Simulation summary

Task: estimate the GGA-PBEsol result for BaCu2InS4 in I222 (remark: doubtful).
Answer: electron-phonon resistivity at 300 K 160.5 micro-ohm cm

Task: estimate the GGA-PBEsol result for BaIn2P2 in R-3m.
Answer: c44 32.86 GPa, Hill-averaged Poisson ratio 0.244, vL (polycrystal) 4.301 km s⁻¹, transverse acoustic velocity vT in polycrystalline form 2.502 km s⁻¹ and Debye temperature derived from elastic moduli 274.6 K

Task: estimate the r²SCAN result for MgGeP2 in I-42d (at 1.5 GPa).
Answer: lowest Γ-point phonon frequency excluding acoustic modes (imaginary reported as negative) 111.5 cm⁻¹

Q: What does r²SCAN give for InGa4AlP6 in P3m1?
A: The formation energy per atom is -0.52 eV atom⁻¹.

Task: estimate the PET-MAD-S 1.6 (machine-learned potential) result for MgZnCd2Te4 in Cm (-1.5% biaxial strain in the (010) plane).
Answer: elastic strain energy 3.059 meV/atom and average in-plane stress (tensile positive) -0.996 GPa

Task: estimate the HSE result for Sr2Fe2OS2Cl2 in I4/mmm (+2% uniaxial strain along [001]).
Answer: average volume per atom 19.9 Å3/atom

Q: What does GGA-PBEsol give for Ag6TeS6 in R-3m?
A: The average volume per atom is 20.2 Å3/atom.

Q: What does DFT-LDA give for Sr5Sb2OTe in P4/mmm?
A: The average electron effective mass is 0.19 m_0.

Q: What does r²SCAN-L give for fluorite-type CoSi2 in Fm-3m (-1% uniaxial strain along [111])?
A: The electronic density of states near the Fermi level (within about 0.2 eV) is 0.344 states/eV per atom, the Fermi velocity averaged over the Fermi surface is 7.394 10⁵ m/s, the elastic strain energy is 1.120 meV/atom and the uniaxial stress (+ tensile, − compressive) is -2.632 GPa.

Task: estimate the HSE result for iron monoboride in Cmcm.
Answer: theoretical bandgap energy 0.00 eV
When FeB (Pnma) is measured, the band gap is 0 eV (a metal, no gap).

Q: What does GGA-PBEsol give for Rh5Sn in R32 (remark: without LO-TO splitting)?
A: The maximum zone-center phonon frequency (no LO-TO splitting) is 232 cm⁻¹.

Q: What does HISS give for Ni2PdPt3Sb6 in R-3?
A: The electronic density of states near the Fermi level (within about 0.4 eV) is 0.326 states/eV per atom and the alloy formation enthalpy from the P-3m1 parent compounds NiPtSb2 and PdPtSb2 is 15.29 meV/atom.

Q: What does r²SCAN+SOC give for A15 Zr3Au in Pm-3n?
A: The average volume per atom is 20.8 Å3/atom.
As measured, it has a volume of 20.64 Å³/atom (diffraction).

Q: What does HSE give for CdZnTe2 in P-4m2?
A: The theoretical Eg (direct) is 1.746 eV.

Q: What does HSE give for α-Ti in P63/mmc (-2.4% biaxial strain in the (10-10) plane)?
A: The average volume per atom is 16.7 Å3/atom.
When unstrained Ti (P63/mmc) is measured, the volume is 17.66 Å³/atom (diffraction).

Task: estimate the r²SCAN result for SrCaOTe in P63mc.
Answer: formation energy per atom -2.25 eV atom⁻¹

Task: estimate the HSE result for lanthanum dititanate in C2/m.
Answer: theoretical Eg (direct) 5.884 eV
Experiment gives La2Ti2O7 (P21) an optical gap of 4.0 eV.

Q: What does mBJ give for LaPbSbO6 in P312?
A: The average electron effective mass is 0.88 m_0.

Task: estimate the r²SCAN result for Ta5W in P-3m1 (at 16 GPa).
Answer: lowest Γ-point phonon frequency excluding acoustic modes (imaginary reported as negative) 111.9 cm⁻¹

Task: estimate the r²SCAN result for caesium tungstate in I-42m (remark: without LO-TO splitting).
Answer: maximum zone-center phonon frequency (no LO-TO splitting) 934 cm⁻¹

Task: estimate the HISS result for CdHg4Se4Te in Cm.
Answer: theoretical bandgap energy 0.35 eV

Task: estimate the GGA-PBEsol result for Co2RhNi3Mg6 in Immm (+2% biaxial strain in the (001) plane, other dimensions held) (remark: without LO-TO splitting).
Answer: maximum zone-center phonon frequency (no LO-TO splitting) 323 cm⁻¹

Task: estimate the HSE result for CuPt-ordered InAlP2 in R3m (-1% uniaxial strain along [0001]).
Answer: theoretical Eg (direct) 2.500 eV
When In0.5Al0.5P (zincblende random alloy, F-43m) is measured, the smallest direct gap is 2.6 eV (film, low-temperature optical absorption).

Q: What does GGA-PBEsol give for Ag7TaO6 in R3?
A: The hole conductivity effective mass (directional harmonic mean) is 1.668 m_0.